compound  symmetry  case  theory  remark  result  experiment
ordered SnSe₀.₂₅Te₀.₇₅  P4/mmm, no. 123  biaxially strained by -1.5% in the (001) plane  r²SCAN  -  mean in-plane stress σ∥ (positive = tensile) -2.219 GPa  -
Sn₂HfO₆  I4/mmm, no. 139  -  LDA  -  calculated energy band gap 0.61 eV  -
CoAgCaAs₂  I4̄m2, no. 119  -  optB88-vdW  -  calculated energy band gap 0.00 eV  -
Rh₂LaAs₂  P4/nmm, no. 129  biaxially strained by -0.75% in the (001) plane  r²SCAN  -  calculated energy band gap 0.00 eV  unstrained Rh2LaAs2 (tetragonal CaBe2Ge2-type, P4/nmm): band gap = 0 eV (metallic, no gap)
NbFeSb  F-43m  -  MS2  -  calculated energy band gap 0.73 eV  band gap = 0.51 eV (at an unstated temperature, from high-temperature transport measurements)
Ru₅Nb₂Ti₃  P2/m, no. 10  ε_[100] = -0.8%, uniaxial  AM05  -  calculated energy band gap 0.00 eV  -
CuZnS2  P3m1  +3% biaxial strain in the (0001) plane  PET-MAD-S 1.6 (machine-learned potential)  without LO-TO splitting  maximum zone-center phonon frequency (no LO-TO splitting) 314 cm⁻¹  -
ordered Hf₀.₅Ti₀.₅  Pm3̄m, no. 221  -  TPSS  -  N(E) within ~0.2 eV of EF 2.148 states/eV per atom; mean Fermi speed 3.045 10⁵ m/s  -
Ir₄Mo₂NbTaSi₄  Pm, no. 6  biaxially strained by -1.6% in the (001) plane  PBEsol  -  net spin moment 0.03 μB/atom  -
VZrSiGe  Pmm2, no. 25  (001)-plane biaxial strain: +2.4%, cell clamped out of plane  PBEsol  doubtful  shortest center-to-vertex distance in the Ge coordination polyhedron 2.685 Å  -
Y3Sc2Ga3N8  Cm  -  r²SCAN  -  density 5.511 g/cc; mean distance to the closest neighbouring atom 2.049 Å; lattice parameter a 22.43 Å; length of lattice vector b 3.300 Å; lattice parameter c 5.521 Å; lattice angle β of the conventional cell 91.76 degrees  -
GeSi3C3Sn  P3m1  at 6 GPa  LDA  -  N(E) within ~0.2 eV of EF 0.234 states/eV per atom  -
GeSb₂S₄  R3m, no. 160  -  rev-vdW-DF2  -  V/N 23.3 Å³/atom  -
Cu₃Se₂  P4̄2₁m, no. 113  (001)-plane biaxial strain: +2%, cell clamped out of plane  r²SCAN  -  calculated energy band gap 0.00 eV  -
TiSiO₄ (titanium orthosilicate)  F4̄3m, no. 216  -  BLYP  -  K0 106 GPa  -
Ge₄C  Imma, no. 74  -  PET-MAD-S 1.6 (machine-learned potential)  -  V/N 18.6 Å³/atom  -
2H-molybdenum(IV) telluride  -  ε_[11̄00] = +2.4%, uniaxial  rVV10  -  lowest optical-branch frequency at the BZ center (negative for an imaginary mode) 22.15 cm⁻¹  -
Zr₁₀SiAsSb₆  P3̄1m, no. 162  -  WC  -  N(E) within ~0.4 eV of EF 0.494 states/eV per atom  -
zinc blende Sn₀.₅Ge₀.₅  -  at a pressure of 6 GPa  PBEsol  -  Fermi-level density of states 0.007 states/eV per atom  -
Sn3Ge7  R3m  -  PET-OMat-S (machine-learned potential)  -  elastic tensor component C44 24.94 GPa; Hill-averaged Poisson ratio 0.258; empirical Vickers hardness estimate 4.070 GPa; vL (polycrystal) 3.995 km/s; transverse elastic wave velocity in the polycrystal 2.281 km/s; θD from the mean sound velocity 249.4 K  -
Sn₂In₂Cu  I4/mmm, no. 139  -  PBEsol  -  N(E) within ~0.2 eV of EF 0.420 states/eV per atom  -
NbW₃Si₈  P2/m, no. 10  -  MS2  -  N(E) within ~0.4 eV of EF 0.225 states/eV per atom  -
NbTaO₅  Pm, no. 6  ε_[001] = -2%, uniaxial  LDA  doubtful  CBM effective mass 0.68 m_0  -
B1 titanium monocarbide  -  -  PBE  -  lattice parameter a 4.333 Å; density 4.890 g/cc; mean distance to the closest neighbouring atom 2.166 Å  a = 4.329 Å (NaCl (B1) type, stoichiometric composition), density = 4.938 g/cm³ (NaCl type, X-ray density)